LDA gives alpha-germanium telluride (R3m) (at 1.5 GPa) an average volume per atom of 25 Å³/atom. When GeTe (Fm-3m) at ambient pressure is measured, the volume is 27.16 Å³/atom (diffraction).
MACE-MPA-0 (machine-learned potential) gives Ti6GaPb (Pm-3) a G_Hill of 40.49 GPa, an aggregate Young's modulus Y (VRH) of 107.6 GPa, a C11 of 167.3 GPa, a C12 of 73.48 GPa, a C44 of 36.70 GPa and a VRH Poisson's ratio of 0.329.
r2SCAN+rVV10 gives Al2GaBAs4 (P-42m) (+1.2% biaxial strain in the (001) plane) a computed bandgap of 0.6 eV.
RPBE gives brookite (titanium dioxide) (+1% biaxial strain in the (001) plane, other dimensions held) an electron effective mass m* of 1.83 m_0. Measurements on unstrained TiO2 (anatase, I41/amd) find an electron mass of 1 m_e (smallest effective mass, slightly oxygen-deficient).
PBE gives MgBi2SnO6 (Cm) a ΔE_f of -1.6 eV per atom.
PW91 gives InAlPSb (P3m1) (-1% biaxial strain in the (10-10) plane) an average volume per atom of 28 Å³/atom.
PBE+D3 predicts that rhombohedral Ba2BiSbO6 has a computed minimum direct band gap of 2.146 eV.
PET-MAD-S 1.6 (machine-learned potential) predicts that LuAgZnP2 (P3m1) (remark: without LO-TO splitting) has a highest optical phonon frequency at Γ of 307 cm-1.
r2SCAN gives Sc4InN5 (R-3m) (+1% biaxial strain in the (0001) plane) a lattice parameter along the a axis of 3.250 Å, a lattice parameter c of 38.98 Å, a D_calc of 5.094 g/cc, an average nearest-neighbor distance ⟨d_NN⟩ of 2.273 Å, a shortest center-to-vertex distance in the In coordination polyhedron of 2.322 Å and a longest In–neighbour distance in the first coordination sphere of 2.322 Å.
PBE gives Fe5Co4Pd (P4/mmm) (+2% biaxial strain in the (001) plane) a computed bandgap of 0.0 eV.
rev-vdW-DF2 gives WTiSe3Te (P3m1) an average DOS within approximately ±0.2 eV of the Fermi level of 0.340 states/eV per atom.
PBEsol predicts that Au2P (Fd-3m) has a computed bandgap of 0.0 eV.